Compound & Symmetry & Case & measured & Functional & Atomic volume [A^3/atom] \\
\hline
Sc$_{2}$Ti$_{2}$SiGe & Imma, No. 74 & - & - & vdW-DF3-opt2 & 18.0 \\
WN (tungsten mononitride) & Pnma, No. 62 & - & WN (P-6m2): volume = 10.23 Å³/atom (diffraction) & PBEsol & 10.0 \\
La$_{2}$TlTe & Cmcm, No. 63 & - & - & HSE06 & 33.5 \\
RbSiH$_{2}$ & C2, No. 5 & - & - & r2SCAN & 24.2 \\
Cd2Hg2Zn3Te7 & R3m & - & - & r2SCAN+rVV10 & 31.8 \\
InGaAsSb & R3m & - & - & HSE06 & 28.8 \\
In4AsBi3 & R3m & - & - & r2SCAN & 35.9 \\
NaHSe (sodium hydrogen selenide) & I4mm, No. 107 & - & - & LDA & 19.7 \\
Ba$_{2}$PdAuP$_{2}$ & P$\bar{6}$m2, No. 187 & under 4 GPa & - & HSE06 & 23.7 \\
TaPt & Pmma & - & - & vdW-DF2 & 17.7 \\
L10 NbIr & - & - & volume = 15.68 Å³/atom (diffraction) & r2SCAN & 15.8 \\
LuNi2B2C & I4/mmm & +0.5% uniaxial strain along [001] & - & PBEsol & 10.3 \\
Mg5ScPd3Zn3 & Imm2 & - & - & PBEsol & 16.5 \\
PtPdSe4 & C2/m & +0.75% biaxial strain in the (100) plane & - & HSE06+D3(BJ) & 18.9 \\
ordered Hf$_{0.5}$Ti$_{0.5}$Ni$_{3}$ & P$\bar{6}$m2, No. 187 & - & - & AM05 & 11.8 \\
zinc-blende GaN & F-43m & -1.5% uniaxial strain along [111] & unstrained GaN (P63mc): volume = 11.52 Å³/atom (diffraction) & WC & 11.7 \\
Rb$_{2}$LuScS$_{4}$ & P$\bar{3}$m1, No. 164 & - & - & r2SCAN+D3(BJ) & 24.7 \\
Cu4Sb & I4/m & - & - & HSE06 & 14.2 \\
In2GaAsSb2 & P-4m2 & - & - & r2SCAN+SOC & 30.8 \\
Ga$_{2}$Al$_{4}$N$_{3}$As$_{3}$ & Cm, No. 8 & - & - & PET-MAD-S 1.6 (machine-learned potential) & 16.1 \\
BaCaGa & I4mm, No. 107 & - & - & PBEsol & 34.0 \\
CuAlBr4 & I-4 & - & CuAlBr4 (P-42c): volume = 29.04 Å³/atom (293 K, diffraction) & SOGGA & 28.3 \\
LaInGe & C2/m, No. 12 & - & - & r2SCAN & 25.8 \\
ZrV$_{3}$Ru$_{4}$ & Im$\bar{3}$m, No. 229 & - & - & SevenNet-0 (machine-learned potential) & 14.8 \\